We ran PBEsol on an α-In2Se3-type monolayer of In2Se3 (at -1% biaxial strain, uniform polarization reversal at fixed lattice) (remark: not checked against measurements; rough) and found that its barrier out of a deeper well on the path is 57 meV per 5-atom cell.
We ran PBEsol on the surface vacancy on fcc Ir(210) (larger 180-site slab cell, bulk-terminated surface) (remark: the same calculation in r2SCAN missed its lab check on pure metals' adatoms; this ideal face wouldn't be stable in equilibrium) and found that its migration barrier along [001] is 1.58 eV and its migration barrier across [001] is 1.58 eV.
We ran r2SCAN on the CsCl-type RuAl(110) / about 10 Å of melt-quenched Ti3SiN4 / CsCl-type RuAl(110) junction (energetically most favorable of 3 small supercell samples, bottom-to-top layer order, in-plane alignment with close-packed rows parallel) (remark: a learned potential made the glass) and found that its net Bader charge per unit area on the bottom RuAl layer is -3.4 e/nm², its σ_Bader(Ti3SiN4) is 5.0 e/nm² and its net charge per unit area of the upper RuAl from Bader analysis is -1.6 e/nm².
We ran r2SCAN on P_Si at the (113) twin boundary in C54 TiSi2 (most stable site, one solute atom per 0.72 nm², with a the shortest axis and c the longest) and found that its nearest Ti neighbour distance from the P solute is 2.42 Å, its nearest Si neighbour distance from the P solute is 2.43 Å, its Bader charge on the P solute atom is -1.48 e and its volume of the Voronoi polyhedron around the P solute is 13.4 Å^3.
We ran ωB97M-V//ωB97X-D3(BJ) on the gas-phase dissociation B(SiMe3)Cl2⁺ → BCl2⁺ + SiMe3 (remark: not checked against measurements) and found that its ΔE_diss(0 K) is 2.35 eV.
When F solute at the Σ5(210)[001] STGB in bcc Mo (0.89 nm² per solute atom) is calculated with r2SCAN (remark: only its sign was checked against measurements), the Rice-Wang change in work of separation per solute atom, solute left in its as-cleaved position (negative if embrittling) is -2.45 eV and the work of separation with solute minus that without, per area (solute not moved to another surface site after cleavage) is -0.44 J/m2.
When t-HfO2 (space group P42/nmc) with 6.25% Si on cation sites and 1.56% uncompensated V_O per O site (0 GPa, Hf30Si2O63 quasirandom supercell, single configuration) is calculated with r2SCAN+rVV10 (remark: not checked against measurements; the tetragonal cell is distorted, and is tetragonal only on average), the BH is 212 GPa and the polycrystalline shear modulus in the Hill approximation is 38 GPa.
We ran r2SCAN on H_i in amorphous InGaZnO4 with a low mass density of 5.24 g/cm³ (q = +1, O–H group with O–In = 2.11, 2.14 Å and H···O = 1.83 Å to the next O) (remark: a learned potential made the glass; this method's wavenumbers just missed their lab check) and found that its harmonic O-H stretching frequency is 3426 cm-1, its O–H bond length is 0.980 Å and its Bader charge of H is 0.62 e.
We ran r2SCAN on HSE06 geometries on the Al_{Si}–Ni_{i} complex in diamond cubic silicon (charge 0, spin 1/2, about Cs symmetry, nucleus: Ni with 5 Si at 2.31 to 2.38 Å and 1 Al at 2.36 Å, part of the defect and with the most spin) and found that its net unpaired spin inside the atomic Voronoi polyhedron is 0.260 electrons.
When rock-salt LuTe [Fm-3m] (r2SCAN structure) is calculated with HSE06 (remark: without dispersion, so weakly bound layers or chains may lie too far apart; the lattice has imaginary phonons at 295 K in one or more functionals), the ballistic conductance per unit area across the (001) plane is 0.593 ×10¹⁵ S/m², the ballistic conductance per unit area across the (110) plane is 0.666 ×10¹⁵ S/m² and the ballistic conductance per unit area across the (111) plane is 0.697 ×10¹⁵ S/m².
When an O atom (bonded to 1 In and 3 Zn; 3.38 Å from the defect) at an O vacancy (charge +2; the missing O was bonded to 1 In, 1 Ga and 2 Zn; nearest metals In at 2.2 Å, Zn at 2.6 Å, Zn at 2.8 Å, Ga at 2.9 Å and Zn at 3.0 Å) in amorphous InGaZnO_x (In/Ga/Zn molar ratio 5/1/6) is calculated with r2SCAN (remark: such values missed their lab check; a learned potential made the glass; the structure isn't a minimum in HSE06), the NQCC C_Q for ¹⁷O is 1.78 MHz and the EFG asymmetry parameter η is 0.89.
We ran rev-vdW-DF2 on Ti7O13 [P-1, No. 2] (remark: has imaginary modes; open d shells are described poorly without a U) and found that its average volume per atom is 10.6 Å^3/atom. In the lab, it shows a volume of 10.52 Å³/atom (diffraction).
We ran optB88-vdW//rev-vdW-DF2 on RhH(CO) on Rh(111) (remark: the same calculation in rev-vdW-DF2 missed its lab check) and found that its formation energy ΔEf with respect to solid rhodium and gaseous CH4, H2O and H2 is 1.48 eV.
We ran B2GP-PLYP-D3(BJ)//ωB97X-D3(BJ) on gaseous Hf(EtCp)(NMe2) (name: (dimethylamido)(ethylcyclopentadienyl)hafnium) (remark: not checked against measurements) and found that its vertical ionization energy is 5.81 eV and its adiabatic ionization energy (rearranged cation) is 5.02 eV.
When gaseous Si(GeH3)(OMe)3 (name: (germyl)trimethoxysilane) is calculated with ωB97X-D3(BJ), the silicon–germanium distance is 2.359 Å, the shortest Si–O bond length (central atom to ligand) is 1.632 Å, the longest centre–ligand distance r_max(Si–O) is 1.643 Å, the θ_min(Ge–Si–O) is 106 degrees, the widest Ge–Si–O angle is 113 degrees and the θ_min(O–Si–O) is 106 degrees.
When wurtzite-type GaN with calcium substituted on 16.7% and tin on 16.7% of the cation sites (0 GPa, Ga32Ca8Sn8N48 quasirandom supercell, single configuration) is calculated with r2SCAN+rVV10, the average Born dynamical charge of N transverse to the c axis is -2.70 e and the average Born effective charge of N, ∥ c is -2.80 e.